crystal & symmetry & case & functional & remark & result & experiment \\
\hline
AlGaIn5N7 & #8 & C replacing N (site 2 of 7), 1 in 21 & optB88-vdW & doubtful: it includes the strain energy of another functional's geometry & ΔE_sub 3.4 eV & - \\
BiGa(0 0 1) surface & #129 & 4.7 Å film & PBE & - & WF 4.7 eV & - \\
NbSiC2(11-20) surface & #160 & 9.6 Å film & PBE & - & ⟨dNN⟩ 1.919 angstrom; film thickness measured between the outermost atomic centers 8.172 angstrom; shortest interatomic distance 1.820 angstrom & - \\
Sn2Nb3Ta3 & #25 & - & PET-OMat-S (machine-learned potential) & - & heat of formation -0.1 eV/atom & - \\
In2TeSe & #8 & two-dimensional crystal, 2 layers & r2SCAN+D3(BJ) & - & E_vac − E_CBM 4.2 eV & - \\
BiCuTeSe & #26 & - & PET-OMAD-S (machine-learned potential) & - & heat of formation -0.1 eV/atom & - \\
CrCuS2(11-20) surface & #160 & 5.2 Å film & HSE06 & - & maximum local spin moment 3.357 Bohr magnetons & - \\
LaSi2NbO8(1 0 0) surface & #119 & 6.9 Å film & PBE & doubtful: it includes the strain energy of another functional's geometry & surface energy σ 0.4 J m-2 & - \\
GeO2 & #12 & Nb replacing Ge (5-fold site), 1 in 12 & r²SCAN & - & calculated maximum gap around the Fermi energy 2.095 eV; calculated ε(lowest unoccupied) − ε(highest occupied) 0.000 eV & undoped GeO2 (rutile, P42/mnm): band gap = 4.68 eV (10 K, optical absorption) \\
TiSnF8 & Cmmm & - & vdW-DF-cx & - & Voigt–Reuss–Hill shear modulus 39.68 GPa; Hill Young's modulus EH 94.16 GPa; maximum zone-centre phonon frequency ω_max of the modelled cell 710.4 cm-1; isotropic Poisson ratio (VRH) 0.186 & - \\
Cd2SeSO8 & #6 & - & PBE & - & effective mass of electrons 0.40 mₑ & - \\
Pt2PdCs2S4 & #12 & - & PBEsol & - & density 6.255 g/cc; ⟨dNN⟩ 2.624 angstrom; unit-cell parameter a 6.317 angstrom; unit cell dimension b 13.76 angstrom; c lattice constant 6.200 angstrom; angle between the a and c axes of the conventional cell 118.6 ° & - \\
BiSb3Se6 & Cm & neutral Bi-on-Sb antisite (site 3 of 3), 30-atom cell & r2SCAN+D3(BJ) & - & average outward movement of the atoms coordinating the defect site 0.054 angstrom; displacement d_max of the most displaced host atom 0.094 angstrom & - \\
Mo2SSe2Te & #156 & - & r2SCAN+rVV10 & - & calculated maximum gap around the Fermi energy 0.553 eV; calculated ε(lowest unoccupied) − ε(highest occupied) 0.553 eV & - \\
tetragonal Fe2As(1 0 0) surface & #129 & 5.5 Å film & PBE & - & WF 4.5 eV & - \\
Ru2LuSi2(1 0 0) surface & #139 & 8.3 Å film & PBEsol & - & WF 4.6 eV & - \\